- Ca2Cl3Br in P3m1: PBE+D3(BJ) lowest optical phonon at the zone centre (negative if imaginary) 26.72 cm⁻¹, mean electronic relative permittivity 2.898
- CdI2-type MgI2 in P-3m1, +2.4% isotropic strain within the (0001) plane: vdW-DF2 lowest optical phonon at the zone centre (negative if imaginary) 63.74 cm⁻¹
- alpha-BeSO4, -2% uniaxial deformation along [110]: DFT (PBEsol) lowest optical phonon at the zone centre (negative if imaginary) 172.4 cm⁻¹, mean electronic relative permittivity 2.439, long-wavelength refractive index (mean over directions) 1.562
- SnTiSSe3, nanosheet, -1% uniaxial strain along the shortest lattice vector: DFT (PBE) lowest optical phonon at the zone centre (negative if imaginary) 51.45 cm⁻¹
- PbSn4S5 in I4/mmm: PET-OMAD-S (machine-learned potential) lowest optical phonon at the zone centre (negative if imaginary) 12.43 cm⁻¹
- trigonal Te, -1.5% uniaxial deformation along [1-100]: PBE+D3(BJ) lowest optical phonon at the zone centre (negative if imaginary) 79.02 cm⁻¹
- CeO2 in I41/amd: DFT (PBE) lowest optical phonon at the zone centre (negative if imaginary) 111.3 cm⁻¹, mean electronic relative permittivity 5.769 [measured: CeO2 (Fm-3m): electronic permittivity 5.31 (single crystal, transmissivity and reflectivity)]
- HfTaN2 in P-6m2, at 4 GPa: DFT (PBEsol) lowest optical phonon at the zone centre (negative if imaginary) 121.7 cm⁻¹
- TaNbP2 in Imm2, -1% uniaxial strain along [100]: DFT (PBE) (remark: doubtful: the k-mesh, or the interpolation on it, may be too coarse) lowest optical phonon at the zone centre (negative if imaginary) 156.0 cm⁻¹
- ZrSiTe in P4/nmm, under biaxial strain of +1% in the (100) plane, other dimensions fixed: r2SCAN+rVV10 lowest optical phonon at the zone centre (negative if imaginary) 69.95 cm⁻¹
- AlScCu2O4 in P-3m1: SevenNet-l3i5+D3(BJ) (machine-learned potential) lowest optical phonon at the zone centre (negative if imaginary) 56.55 cm⁻¹
- Ta8C5 in R-3m: SevenNet-l3i5 (machine-learned potential) lowest optical phonon at the zone centre (negative if imaginary) 104.3 cm⁻¹